Simulation summary

At the DFT-r2SCAN level, Y2MoNbSi2 (P-4m2) (remark: doubtful: the cells may be in different spin or electronic states, so their differences needn't come from the stated change) shows a direction-averaged Drude plasma frequency of 3.619 eV, a ħω_p,ab of 4.057 eV, a c-axis unscreened plasma energy of 2.525 eV, a ⟨ρλ⟩ (orientational average) of 20.06 10⁻¹⁶ Ω m², a resistivity–mean free path product in the basal plane of 16.52 10⁻¹⁶ Ω m² and a ρλ product along [001] of 35.10 10⁻¹⁶ Ω m².
At the r2SCAN-L level, CoPt₃Al₄ (R3) shows a calculated bandgap of 0.00 eV.
At the vdW-DF3-opt1 level, Hf3ZrSn2 (P-4m2) shows a density of states N(E) averaged over approximately E_F ± 0.2 eV of 0.719 states/eV per atom.
According to vdW-DF-cx, HfNb₂Se₆ (P-31m) has a density of states N(E) averaged over approximately E_F ± 0.2 eV of 0.519 states/eV per atom.
According to DFT-PBEsol, BaMg₂CdGa (I4mm) has a V/N of 26.7 Å³/atom.
According to DFT-PBEsol, AgInCl₄ (I-4) (under 3 GPa) has an ε(0) of 6.4.
According to r2SCAN+D3(BJ), ordered In₀.₂Al₀.₈N (I-4m2) has an average electron effective mass of 0.32 m_e.
At the optB86b-vdW level, NbAg₄ (I4/m) (remark: doubtful: it includes the strain energy of another functional's geometry) shows a heat of formation of 0.29 eV per atom.
According to SCAN+rVV10, AuAg4 (Immm) has a heat of formation of -0.05 eV per atom.
In experiments on MgO (Fm-3m), the refractive index is 1.7227 (polycrystal, at 1000 nm, 293 K). According to HSE06+BSE, B8 magnesium monoxide has a n(589 nm) with excitonic effects of 1.804.
According to DFT-r2SCAN, In₂AlSbAs₂ (Cm) has a calculated bandgap of 0.48 eV.
According to DFT-PBEsol, InGa₂As₃ (C222) has a V/N of 24.4 Å³/atom.